{"formula": "vacancy-ordered double perovskite Cs2SnCl6", "case": "(111) face, 12.4 Å thick", "xc": "PBEsol+D3(BJ)", "valence band maximum below the vacuum level [eV]": 6.8}
{"formula": "Sb2SeTe2", "sg": "R3m, No. 160", "case": "sheet, 1 monolayer", "xc": "HSE06@PBE", "remark": "doubtful", "electron affinity (EA) [eV]": 3.8}
{"formula": "NiAs-type MgTe", "sg": "P63/mmc", "case": "(10-10) surface, 11.0 Å film", "xc": "AM05", "valence band maximum below the vacuum level [eV]": 5.6}
{"formula": "CoPtGe2", "sg": "Pmn21, No. 31", "xc": "revPBE", "remark": "doubtful: it includes the strain energy of another functional's geometry", "heat of formation [eV per atom]": -0.3}
{"formula": "BiInSe3", "sg": "C2/m, No. 12", "xc": "LDA", "remark": "doubtful", "directionally averaged hole effective mass (harmonic mean) [m₀]": 0.572}
{"formula": "NaLiC2", "sg": "Imm2, No. 44", "case": "Ca replacing Li (Ca_Li), 1 in every 8 substituted", "xc": "PBE", "remark": "doubtful", "net μ_spin per cell [μB]": 0.111, "maximum atom-resolved spin moment [μB]": 0.006}
{"formula": "CoTc", "sg": "P4/mmm, No. 123", "xc": "WC", "resistivity–mean free path product in the basal plane [10⁻¹⁶ Ω m²]": 4.428, "ρλ along the c-axis [10⁻¹⁶ Ω m²]": 5.818}
{"formula": "cubic Si3N4", "case": "C replacing N (C_N), dopant: C, 12.5%", "observed": "undoped Si3N4 (Fd-3m): band gap = 5.05 eV", "xc": "mBJ", "calculated largest gap near EF [eV]": 2.972, "calculated energy separation between the highest filled and lowest empty states [eV]": 0.000}
{"formula": "SnSi2", "sg": "I-4m2, No. 119", "case": "(100) face, H-terminated 8.3 Å slab", "xc": "SCAN", "valence band maximum below the vacuum level [eV]": 4.7}
{"formula": "MnP", "case": "(100) film, thickness ≈ 10 Å, As substituted for the outermost P", "xc": "PBEsol", "DOS within ~0.2 eV of EF [states/eV per atom]": 0.825, "spin polarization near EF [%]": -7.16, "maximum atom-resolved spin moment [μB]": 2.248}
{"formula": "Ba3Al2Si2", "sg": "Immm", "case": "(010) surface, 5.1 Å film", "xc": "r²SCAN", "DOS within ~0.2 eV of EF [states/eV per atom]": 0.954}
{"formula": "Ta2N2SeS", "sg": "P4mm, No. 99", "xc": "PBE", "DOS within ~0.4 eV of EF [states/eV per atom]": 0.077}
{"formula": "MoGeSi", "sg": "I4mm, No. 107", "xc": "PBE", "remark": "doubtful", "DOS within ~0.2 eV of EF [states/eV per atom]": 0.136}
{"formula": "Li2CaSi", "sg": "P4/mmm, No. 123", "xc": "PBE", "mean magnitude of the group velocity on the Fermi surface [10⁵ m/s]": 3.682}
{"formula": "GaTe", "sg": "R3m", "case": "sheet, 3 layers", "observed": "GaTe (C2/m): ionisation energy = 4.95 eV", "xc": "r2SCAN+D3(BJ)", "remark": "doubtful", "valence band maximum below the vacuum level [eV]": 5.0}
{"formula": "rhombohedral GeTe", "case": "(11-20) face, 10.4 Å thick", "xc": "HSE06", "calculated Eg^dir [eV]": 0.961}
{"formula": "GaSb", "sg": "Pa-3, No. 205", "observed": "GaSb (F-43m): formation enthalpy = -9.9 kcal/mol (298 K)", "xc": "PBE", "heat of formation [eV per atom]": -0.1}
{"formula": "CdSb", "sg": "Pbca, No. 61", "case": "(010) face, 4.1 Å thick", "xc": "LDA", "remark": "doubtful: it includes the strain energy of another functional's geometry", "surface formation energy [J/m^2]": 0.5}
{"formula": "InGaS2", "sg": "P-6m2", "case": "P substituting for S (next to 3 Ga), 6.25% P", "xc": "PBE0", "calculated largest gap near EF [eV]": 1.268, "calculated energy separation between the highest filled and lowest empty states [eV]": 0.000}
{"formula": "RhRu2", "sg": "P-3m1, No. 164", "case": "(10-11) face, 11.0 Å thick", "xc": "PBE", "DOS within ~0.2 eV of EF [states/eV per atom]": 1.325}
{"formula": "CoAuSi2", "sg": "Pmc21, No. 26", "xc": "PBE", "DOS within ~0.2 eV of EF [states/eV per atom]": 0.329, "polycrystalline shear modulus in the Voigt-Reuss-Hill approximation [GPa]": 67.49, "VRH Young's modulus [GPa]": 175.7}
{"formula": "B20 AuBe", "case": "(001) face, 9.3 Å thick", "observed": "bulk AuBe (P213): band gap = 0 eV (a metal, no gap)", "xc": "r2SCAN+D3(BJ)-ATM", "calculated E_gap [eV]": 0.0}
{"formula": "CsNaAu2", "sg": "P4/mmm", "case": "(110) surface, 5.6 Å film", "xc": "PBE", "electron affinity (EA) [eV]": 2.8}
{"formula": "Cd2ZnHgSSe3", "sg": "Pm", "xc": "PBEsol", "cell parameter a [angstrom]": 6.824, "b-axis lattice constant [angstrom]": 4.175, "length of lattice vector c [angstrom]": 7.283}
{"formula": "CaSr3", "case": "(111) film, thickness ≈ 14 Å, La substituted for the outermost Ca", "xc": "PBE", "average nearest-neighbor distance [angstrom]": 4.005, "height difference Δz between the highest and lowest atoms [angstrom]": 10.19, "distance from a substituent to the closest unsubstituted atom of the slab [angstrom]": 3.918}
{"formula": "ZrTiN2", "sg": "Pmmn", "xc": "revPBE", "DOS within ~0.2 eV of EF [states/eV per atom]": 0.334}
{"formula": "NbTi3Si4", "sg": "Pmmm, No. 47", "xc": "PBE", "cell parameter a [angstrom]": 3.590, "b-axis lattice constant [angstrom]": 4.417, "length of lattice vector c [angstrom]": 7.581, "density ρ [g/cc]": 4.819, "average nearest-neighbor distance [angstrom]": 2.603, "mean bond length at the Nb site for 12-fold coordination [angstrom]": 2.798}
{"formula": "baddeleyite-type TiO2", "sg": "P21/c, No. 14", "observed": "volume = 8.68 Å³/atom (diffraction)", "xc": "MACE-MPA-0 (machine-learned potential)", "volume per atom [Å³/atom]": 10}
{"formula": "In3AlS6", "sg": "R3, No. 146", "xc": "LDA", "remark": "doubtful: it includes the strain energy of another functional's geometry", "heat of formation [eV per atom]": -0.9}
{"formula": "ZrScHg6", "sg": "P-6m2, No. 187", "case": "neutral antisite Zr on the Hg sublattice (Zr_Hg) (site 1 of 2), 24-atom supercell, referenced to the pure elements", "xc": "r²SCAN", "E_form [eV]": 0.2}
{"formula": "Sn3S2Se4", "sg": "R3, No. 146", "case": "sheet, 2-layer slab", "xc": "LDA", "remark": "doubtful", "valence band maximum below the vacuum level [eV]": 6.6}
{"formula": "MoSi2C3", "sg": "P3m1, No. 156", "case": "neutral interstitial Cu (Cu_i), simulation box of 24 atoms", "xc": "PBE", "largest displacement magnitude among host-lattice atoms [angstrom]": 0.124}